{"compound": "trigonal In2AlGa3N6", "space_group": "P31m, no. 157", "method": "WC", "formation energy [eV/atom]": -0.65}
{"compound": "trigonal Ga2SeS", "space_group": "P-3m1, no. 164", "system": "2D form, number of layers: 2", "method": "PBE+D3(BJ)", "ionization energy [eV]": 5.59}
{"compound": "cubic GaAl3P4", "space_group": "P-43m, no. 215", "method": "optB88-vdW", "energy of mixing from GaP and AlP in the F-43m structure [meV/atom]": 1.739}
{"compound": "orthorhombic Zn2BeTe3", "space_group": "Imm2, no. 44", "method": "DFT-r2SCAN", "mean electronic relative permittivity": 7.524, "long-wavelength refractive index (mean over directions)": 2.743}
{"compound": "orthorhombic Al2CuIr(110) slab", "space_group": "Cmme, no. 67", "system": "10.8 Å thick film", "method": "PBE+rVV10L", "remark": "doubtful: it includes the strain energy of another functional's geometry", "surface energy [J/m2]": 1.85}
{"compound": "Sb2Te3", "system": "neutral Te vacancy (6-fold site) in a sheet, 35-atom cell", "method": "DFT-HSE06", "remark": "doubtful: a hybrid seldom loses a moment, so this one has probably kept a false state from its start", "theoretical widest gap near the Fermi level [eV]": 0.667, "theoretical gap between filled and empty levels [eV]": 0.205, "net spin moment of the cell [μB]": 0.000, "largest spin moment on one atom [μB]": 0.000}
{"compound": "tetragonal Ru2LaP2", "space_group": "I4/mmm, no. 139", "method": "DFT-PBEsol", "density of states within about 0.2 eV of the Fermi level [states/eV per atom]": 0.528}
{"compound": "Na2H6SeSO10", "space_group": "P1", "system": "Pb substituting for Na (site 1 of 2), 1 in 4", "method": "DFT-HSE06", "theoretical gap between filled and empty levels [eV]": 2.596, "net spin moment of the cell [μB]": 1, "largest spin moment on one atom [μB]": 0.232}
{"compound": "triclinic SiGeC2O8", "space_group": "P1, no. 1", "method": "DFT-r2SCAN", "remark": "doubtful: it includes the strain energy of another functional's geometry", "energy of mixing from SiCO4 and GeCO4 in the P1 structure [meV/atom]": 10.31}
{"compound": "tetragonal Ge(001) slab", "space_group": "P43212, no. 96", "system": "H-terminated 3.6 Å slab", "method": "DFT-HSE06", "remark": "doubtful: the cells may differ in a second way, such as a distortion that only some of them made, so their differences needn't come from the stated change", "ionization energy [eV]": 6.27}
{"compound": "rhombohedral GaCuPCl", "space_group": "R3m, no. 160", "method": "DFT-PBE", "hole mass (harmonic mean over directions) [m_e]": 0.356, "shear modulus (Hill average) [GPa]": 28.25, "Young's modulus (Hill average) [GPa]": 72.23, "elastic constant C11 [GPa]": 110.0, "elastic constant C12 [GPa]": 36.33}
{"compound": "AgReO4", "space_group": "I41/a", "system": "(001) surface, 11.3 Å film", "method": "DFT-r2SCAN", "electron affinity [eV]": 5.11}
{"compound": "trigonal Al6AsP2Sb3", "space_group": "P31m, no. 157", "method": "DFT-r2SCAN", "formation energy [eV/atom]": -0.41}
{"compound": "tetragonal Sn2Ru", "space_group": "I4/mcm, no. 140", "method": "DFT-PBE", "density of states within about 0.4 eV of the Fermi level [states/eV per atom]": 0.629}
{"compound": "rhombohedral ZnMgSe2(11-20) slab", "space_group": "R3m, no. 160", "system": "6.1 Å thick film", "method": "DFT-PBEsol", "surface energy [J/m2]": 0.47}
{"compound": "rhombohedral GaBSb2(11-20) slab", "space_group": "R3m, no. 160", "system": "4.1 Å thick film", "method": "DFT-PBE", "theoretical smallest direct gap [eV]": 1.053}
{"compound": "tetragonal Al4CuCo", "space_group": "P4/mmm, no. 123", "system": "neutral Cu vacancy, 24-atom supercell, elemental reference states", "method": "DFT-PBEsol", "formation energy [eV]": 0.78}
{"compound": "MgB2TiO6", "space_group": "R-3", "method": "RPBE", "theoretical widest gap near the Fermi level [eV]": 3.043, "theoretical gap between filled and empty levels [eV]": 3.043}
{"compound": "WN", "system": "(11-20)-oriented slab, ca. 7 Å thick, outermost tungsten exchanged for chromium", "method": "DFT (LDA)", "density of states within about 0.2 eV of the Fermi level [states/eV per atom]": 0.566, "spin polarisation near the Fermi level [%]": 38.65, "largest spin moment on one atom [μB]": 2.173}
{"compound": "orthorhombic Cd5S2Se2Te(100) slab", "space_group": "Imm2, no. 44", "system": "6.4 Å thick film", "method": "rev-vdW-DF2", "remark": "doubtful: it includes the strain energy of another functional's geometry", "surface energy [J/m2]": 0.44}
{"compound": "orthorhombic SnNi3(100) slab", "space_group": "Pmmn, no. 59", "system": "4.2 Å thick film", "method": "PET-OMAD-S (machine-learned potential)", "surface energy [J/m2]": 1.49}
{"compound": "rhombohedral Sr2N(11-20) slab", "space_group": "R-3m, no. 166", "system": "7.6 Å thick film", "method": "PET-OMAD-S (machine-learned potential)", "surface energy [J/m2]": 0.37}
{"compound": "tetragonal SnCuO2", "space_group": "P4mm, no. 99", "system": "2D form, number of layers: 2", "method": "PBE+D3", "remark": "doubtful", "work function [eV]": 4.81}
{"compound": "wurtzite ZnS(10-10) slab", "space_group": "P63mc, no. 186", "system": "9.8 Å thick film", "method": "Stillinger-Weber (force field)", "surface energy [J/m2]": 1.03}
{"compound": "monoclinic In4SeS3", "space_group": "Pm, no. 6", "system": "Br incorporated on the Se sublattice, 1 out of 4", "method": "DFT-PBE", "remark": "doubtful: it includes the strain energy of another functional's geometry", "substitution energy [eV]": 0.34}
{"compound": "hexagonal ZrN", "space_group": "P63/mmc, no. 194", "system": "neutral Zr vacancy, 36-atom host supercell, N-rich regime", "method": "SevenNet-l3i5 (machine-learned potential)", "formation energy [eV]": 0.30}
{"compound": "hexagonal TiIn2MgN4", "space_group": "P-6m2, no. 187", "system": "Cd incorporated on the In sublattice, 1 out of 8", "method": "DFT (LDA)", "remark": "doubtful: it includes the strain energy of another functional's geometry", "substitution energy [eV]": 1.42}
{"compound": "rhombohedral Ba2N(11-20) slab", "space_group": "R-3m, no. 166", "system": "6.0 Å thick film", "method": "r2SCAN+D3(BJ)+SOC", "density of states within about 0.2 eV of the Fermi level [states/eV per atom]": 0.546}
{"compound": "monoclinic SnInAg", "space_group": "Cm, no. 8", "method": "DFT-PBE", "remark": "doubtful", "mean Fermi velocity [10⁵ m/s]": 10.10}
{"compound": "fergusonite NbLaO4", "space_group": "C2/c, no. 15", "method": "DFT-PBEsol", "volume [Å³/atom]": 13.6, "experiment": "volume = 13.95 Å³/atom (diffraction)"}
{"compound": "TiPtSe4", "space_group": "P-3m1", "system": "Sc substituting for Ti, 1 in 4", "method": "r2SCAN+rVV10", "remark": "doubtful: it includes the strain energy of another functional's geometry", "substitution energy [eV]": -1.09}
{"compound": "B20 RuSi(001) slab", "system": "21.3 Å thick film", "method": "r2SCAN+D3(BJ)-ATM", "surface energy [J/m2]": 2.55}